Computed values

Y3Pt5Se (I4/mmm) by r²SCAN -> average volume per atom 19.7 Å³/atom
Cs6TlPb5Br18 (P-1) by r2SCAN+rVV10 -> average volume per atom 39.0 Å³/atom
diantimony tritelluride (Pnma) by r2SCAN+rVV10 -> average volume per atom 33.7 Å³/atom; vs experiment: Sb2Te3 (R-3m): volume = 31.24 Å³/atom (diffraction)
Mo4PdInN2 (P2/m) by r²SCAN -> average volume per atom 13.3 Å³/atom
Ba3Ca2Ge3 (Cmcm) by r²SCAN -> average volume per atom 33.9 Å³/atom
FeSbSe (P21/c) by optB88-vdW -> average volume per atom 18.4 Å³/atom
AlPaBr8 (P1) by r²SCAN -> average volume per atom 36.4 Å³/atom
NaCd30MoTe24Se8 (Cmm2) by r2SCAN+rVV10 -> average volume per atom 32.9 Å³/atom
Cu2NiSi (P-3m1) by r²SCAN -> average volume per atom 12.1 Å³/atom
Ta2Os4IrGeB2 (P4/mbm) by r²SCAN -> average volume per atom 13.0 Å³/atom
Ba7LaCu4(CO4)(AsO4)7 (Pm) by r2SCAN+U -> average volume per atom 16.7 Å³/atom
Ca2MgAgCd2As4 (C2/m) by r²SCAN -> average volume per atom 23.5 Å³/atom